DFT results

[GGA-PBEsol] ThCoGe2 (space group Cmcm): volume = 18.0 Å³/atom
[GGA-PBE] Y2Co3Ru2B4 (space group Fmmm): volume = 12.4 Å³/atom
[r²SCAN] pyrochlore yttrium dititanate: volume = 11.7 Å³/atom; vs experimental value: volume 11.70 Å³/atom (293 K, diffraction)
[r2SCAN+rVV10] CdLi₂Cl₄ (space group Imma): volume = 21.1 Å³/atom
[r²SCAN] Ba4IrPt3 (space group P-3m1): volume = 30.2 Å³/atom
[r²SCAN] Sn₂Ni₂ZrSc (space group P-4m2): volume = 19.2 Å³/atom
[r²SCAN] Rh₃NbB (space group Pm-3m): volume = 13.5 Å³/atom
[r²SCAN] Al₄PtCaSi₂ (space group P4/mmm): volume = 18.1 Å³/atom
[r²SCAN] ordered Ba₀.₅Ca₀.₅O (space group Pnma): volume = 17.6 Å³/atom
[r²SCAN] La6WO12 (space group R-3): volume = 16.0 Å³/atom
[r²SCAN] ScGa2 (space group P6/mmm): volume = 17.5 Å³/atom; vs experimental value: ScGa2 (Imma): volume 18.06 Å³/atom (diffraction)
[r²SCAN] B33 NiZr (space group Cmcm): volume = 16.5 Å³/atom; vs experimental value: volume 16.65 Å³/atom (diffraction)
[r2SCAN+rVV10] YbThIr (space group Cmcm): volume = 26.7 Å³/atom
[r2SCAN+rVV10] Nb₃SCl₇ (space group P3m1): volume = 22.1 Å³/atom
[r²SCAN] Ti2Ta2Al2C5 (space group R-3m): volume = 11.3 Å³/atom
[r2SCAN+D4] CuXeI (space group P4/nmm): volume = 37.0 Å³/atom
[r2SCAN+U] Ba2CuFeO5 (space group Pmc21): volume = 14.1 Å³/atom
[r²SCAN] phoenicochroite (basic lead chromate): volume = 16.2 Å³/atom; vs experimental value: volume 15.86 Å³/atom (diffraction)
[GGA-PBE] 1T-nickel ditelluride (space group P-3m1): volume = 23.3 Å³/atom; vs experimental value: volume 22.94 Å³/atom (diffraction)
[r²SCAN] AgPd₂Re₂ (space group P-3m1): volume = 15.2 Å³/atom
[r2SCAN+D4] Mo₃S₆I₂ (space group P-62m): volume = 28.3 Å³/atom
[r2SCAN+rVV10] ThSiS (space group I4/mmm): volume = 21.7 Å³/atom
[r²SCAN] NaGe2N3 (space group Cmc21): volume = 12.3 Å³/atom
[r²SCAN] β-arsenic telluride: volume = 29.6 Å³/atom; vs experimental value: As2Te3 (C2/m): volume 28.35 Å³/atom (300 K, diffraction)